First-principles data

Measurements on FeB2 (P6/mmm) find a volume of 8.12 Å³/atom (diffraction). According to PBEsol, FeB2 (space group Pmmn) has an atomic volume of 7.5 Å3/atom. According to r2SCAN, Ba3Al2O5Te (space group P213) has an atomic volume of 21.7 Å3/atom. According to PBEsol, AlBe4Ru (space group F-43m) has an atomic volume of 9.4 Å3/atom. At the PBEsol level, TiTc2Ga (space group Fm-3m) shows an atomic volume of 14.1 Å3/atom. At the r2SCAN level, TmBN2 (space group R-3m) shows an atomic volume of 13.4 Å3/atom. According to r2SCAN+rVV10, YCa2Sr6O9 (space group P-31m) has an atomic volume of 15.7 Å3/atom. At the r2SCAN level, IrW3 (space group P63/mmc) shows an atomic volume of 15.5 Å3/atom. According to r2SCAN+rVV10, Cd2Au2Cs (space group I4/mmm) has an atomic volume of 27.0 Å3/atom. At the r2SCAN level, HfSc2O5 (space group C2/c) shows an atomic volume of 12.3 Å3/atom. According to r2SCANh, Pd3SnO8 (space group P21/c) has an atomic volume of 10.7 Å3/atom. According to r2SCAN, CoSbTe (space group Pmn21) has an atomic volume of 20.9 Å3/atom. As measured, FeNaS2 (I222) has a volume of 22.84 Å³/atom (diffraction). According to r2SCAN, FeNaS2 (space group C2/c) has an atomic volume of 21.7 Å3/atom. At the r2SCAN level, AlTcGe (space group I4mm) shows an atomic volume of 14.1 Å3/atom. At the r2SCAN+U level, V2AgKTe2O12 (space group P-3) shows an atomic volume of 13.7 Å3/atom. As measured, Mg3Sb2 (P-3m1) has a volume of 26.18 Å³/atom (diffraction). According to r2SCAN, Mg3Sb2 (space group Ia-3) has an atomic volume of 29.5 Å3/atom. At the r2SCAN+U+rVV10 level, TiMg2Cl6 (space group Pnnm) shows an atomic volume of 21.7 Å3/atom. At the r2SCAN level, PdP (space group P63/mmc) shows an atomic volume of 15.6 Å3/atom. According to r2SCAN, Li4C4Bi (space group P-3m1) has an atomic volume of 14.2 Å3/atom. According to r2SCAN, Zn2K2As2Br (space group I4/mmm) has an atomic volume of 25.4 Å3/atom. According to r2SCAN+U, Na8SrCaFe6(PO4)8 (space group P-1) has an atomic volume of 11.8 Å3/atom. At the r2SCAN level, PtSrGe (space group P213) shows an atomic volume of 24.2 Å3/atom. At the r2SCAN level, CsHgSb (space group I4/mmm) shows an atomic volume of 58.8 Å3/atom. According to r2SCAN, ZrTeO4 (space group C2/c) has an atomic volume of 12.2 Å3/atom. According to r2SCAN+rVV10, RuLa3ON4 (space group P4/mbm) has an atomic volume of 15.1 Å3/atom.